DFT results

At the PBE level, Sc5Ni2In4 (Pbam) shows a unit cell dimension a of 7.586 Å, a lattice constant b of 17.21 Å and a c-axis lattice parameter of 3.382 Å. According to r2SCAN0, cubic double perovskite Ba2YNbO6 (on the lattice of Ba2ScNbO6) has a calculated band gap of 5.71 eV. In the lab, unstrained Ba2YNbO6 (Fm-3m) shows a band gap of 3.8 eV (powder, diffuse reflectance). At the PET-OMat-S (machine-learned potential) level, anatase TiO2 (I41/amd) (+4.5% shear strain between [100] and [001]) shows a strain energy per atom of 3.265 meV/atom and a σ_shear of 2.019 GPa. At the PBEsol level, TaNb3P4 (C2) (+3% biaxial strain in the (010) plane) shows an average volume per atom of 16.0 Å^3/atom. At the PBE level, tetragonal TaNb2P3 (I4/mmm) shows a near-Fermi-level density of states (DOS, window half-width ≈ 0.2 eV) of 0.771 states/eV per atom. At the HSE06@PBE level, tetragonal BaPbHf2O6 (P4/mmm) (+5.4% shear strain between [100] and [001]) shows a calculated band gap of 4.70 eV. According to PBE, cubic Rb3NaMg4F12 (Im-3m) has an average volume per atom of 13.7 Å^3/atom. At the PBE level, tetragonal Pb2AsTaO6 (P4/mmm) (at 8 GPa) shows a unit cell dimension a of 4.028 Å, a c-axis lattice parameter of 8.148 Å, a density ρ of 9.625 g/cm3, a mean NN distance of 2.140 Å and an average nearest-neighbor distance at the 6-coordinate As site of 2.047 Å. According to LDA, WMoO4 (Cm) has a calculated band gap of 0.76 eV. According to rVV10, B1 HfN has a near-Fermi-level density of states (DOS, window half-width ≈ 0.2 eV) of 0.321 states/eV per atom and a mean magnitude of the group velocity on the Fermi surface of 10.40 10⁵ m/s. According to PBEsol, monoclinic Cs3BrI2 (C2/m) has an average volume per atom of 43.5 Å^3/atom. At the PBEsol level, Si2GeO6 (C222) (remark: doubtful) shows a hole effective mass (harmonic mean over directions) of 2.992 m0.